Simulation summary

Calculations on GaAlN2 [P3m1] with PET-OMat-S (machine-learned potential) yield a volume of 11.2 Å³ per atom.
With PBE+U, we obtain for LaBi2O4Cl [P4/mmm, tetragonal] a volume of 18.4 Å³ per atom.
With SevenNet-l3i5 (machine-learned potential), we obtain for NbMo3 [Cmmm, orthorhombic] a volume of 16.4 Å³ per atom.
With PET-OMAD-S+D3(BJ) (machine-learned potential), we obtain for MgCd5Te6 [P3m1, trigonal] a volume of 32.8 Å³ per atom.
With DFT-PBE, we obtain for beta-silicon nitride (+0.75% (0001) biaxial strain) a volume of 10.7 Å³ per atom. Experimentally, unstrained Si3N4 (P63/m) has a volume of 10.39 Å³/atom (200 K, diffraction).
With DFT-PBEsol, we obtain for YSc5N6 [P-3m1, trigonal] (+2.4% (0001) biaxial strain) a volume of 12.1 Å³ per atom.
Calculations on hexagonal perovskite cesium magnesium chloride (uniaxial strain ε = -0.75% along [0001]) with r2SCAN+rVV10 yield a volume of 27.1 Å³ per atom.
Calculations on ordered W0.5Mo0.5S3 [P4mm, tetragonal] with DFT-PBEsol yield a volume of 28.9 Å³ per atom.